Simulation summary

inverse Heusler Fe2CoGe
functional: DFT-PBEsol
atomic volume: 11.2 Å³ per atom

La2FeRuAl6 in P4/mmm, No. 123, 2/2 superlattice
functional: DFT-r2SCAN
atomic volume: 20.0 Å³ per atom

CoNiSi2 in P21/m, No. 11, 1/1 superlattice
functional: DFT-r2SCAN
atomic volume: 11.7 Å³ per atom

LaAsTe in Pnma, No. 62
functional: PET-MAD-S 1.6 (machine-learned potential)
atomic volume: 29.5 Å³ per atom
experiment: volume = 28.05 Å³/atom (153 K, diffraction)